First-principles data

With r2SCAN meta-GGA, we obtain for the (221) surface plane of Nb6RhPd in Pm-3, #200 a vacuum work function of 3.86 eV.
With r2SCAN meta-GGA, we obtain for Sc12Ni5Sb in Immm, #71 a mean atomic volume of 19.7 A^3/atom.
With r2SCAN meta-GGA, we obtain for the (010) surface of Mg5Se4S in Immm a specific surface energy of 0.40 J/m².
With r2SCAN meta-GGA, we obtain for AgOF in P21/c, #14 a shear modulus μ of 22 GPa and a Young's modulus (Y) of 60 GPa.
Calculations on HfZr2Ge2 in P4/mbm, #127 with r2SCAN meta-GGA yield a net spin moment of 0.00 Bohr magnetons per atom.
With r²SCAN+rVV10, we obtain for the (101) surface plane of Zn3Al2Te6 in C2, #5 a VBM depth below vacuum of 4.99 eV.
Calculations on Sr2MnSbO6 in I4/m, #87 with r²SCAN+U yield a mean atomic volume of 12.5 A^3/atom.
Calculations on Cs2PbO2 in P-1, #2 with r²SCANh, of the electrons alone, at long wavelengths yield a birefringence of 0.076 and an index of refraction (n) of 1.870.
With r²SCAN+rVV10, we obtain for chalcopyrite cadmium germanium phosphide in I-42d, #122 a formation energy per atom of -0.16 eV per atom. Experimentally, it has a formation enthalpy of -97.2 kJ/mol.
Calculations on the (10-17) surface plane of In3Se2 in R-3m, #166 with r²SCAN+rVV10 (remark: perhaps lowered by a distortion) yield a specific surface energy of 0.21 J/m².
Calculations on SrIrIn4 in Pmma, #51 with r2SCAN meta-GGA yield a formation energy per atom of -0.48 eV per atom.
Calculations on MgMnSnO4 in Imma, #74 with r²SCAN+U yield a net spin moment of 0.00 Bohr magnetons per atom.
Calculations on Mg3HgO4 in Pmn21 with HSE06 hybrid DFT yield a formation energy per atom of -2.06 eV per atom.
With r2SCAN meta-GGA, we obtain for RbCaSb in P4/nmm, #129 a net spin moment of 0.00 Bohr magnetons per atom.
Calculations on CuSiAsS in R3m, #160 with HSE06 hybrid DFT yield a computed direct band gap of 1.32 eV and a computed Eg (with SOC) of 0.98 eV.
With r2SCAN meta-GGA, we obtain for Y5Ge4 in Cmce, #64 a mean atomic volume of 24.4 A^3/atom. Measurements on Y5Ge4 (Pnma) find a volume of 24.04 Å³/atom (298 K, diffraction).
Calculations on Nd2Pt3Sn5 in Cmc21, #36 with r2SCAN meta-GGA yield a formation energy per atom of -0.84 eV per atom.
With HSE06 hybrid DFT, we obtain for GeSi2S6 in C2/c, #15 a formation energy per atom of -0.55 eV per atom.
Calculations on Cs2NaInF6 in Fm-3m with r2SCAN meta-GGA yield a volumetric mass density of 4.90 g/cm3, a formation energy ΔEcp relative to the most competing phases of -42 meV/atom and a cohesive energy of 4.03 eV per atom. In the lab, it shows a density of 4.87 g/cm³ (K2NaCrF6 type, X-ray density).
With Boltzmann equation in PET-OMat, on a structure that the potential relaxed and DFT didn't, we obtain for MnPd5S in P4/mmm, #123 (temperature: 300) a mean frequency-normalised phonon linewidth at 300 K from MLIP-based Boltzmann transport of 4.12 %, a coherence fraction κC/κL at 300 K (MLIP, BTE) of 10.63 %, a 4ph share of the total scattering rate of heat-carrying phonons at 300 K (phonon BTE with an ML potential) of 8.8 % and a MLIP-BTE mean free path Λ50 at 50% thermal conductivity accumulation at 300 K of 4.7 nm.
With r2SCAN meta-GGA, we obtain for the (10-12) surface plane of ZrTi2 in P6/mmm, #191 a specific surface energy of 1.92 J/m².
Calculations on BiSbTe3 in R3m, #160 with rev-vdW-DF2 yield a mean atomic volume of 33.8 A^3/atom.
Calculations on the (10-12) surface plane of Zr4CuAl in P-6m2, #187 with r2SCAN meta-GGA yield a specific surface energy of 1.75 J/m².
Calculations on chalcopyrite zinc germanium phosphide in I-42d, #122 (temperature: 300) with DFT (PBEsol) yield a κ_lat,c (300 K, BTE, PBEsol) of 40.67 W/mK. Experimentally, it has a thermal conductivity of 36 W/(m K) (chalcopyrite, single crystal, along c).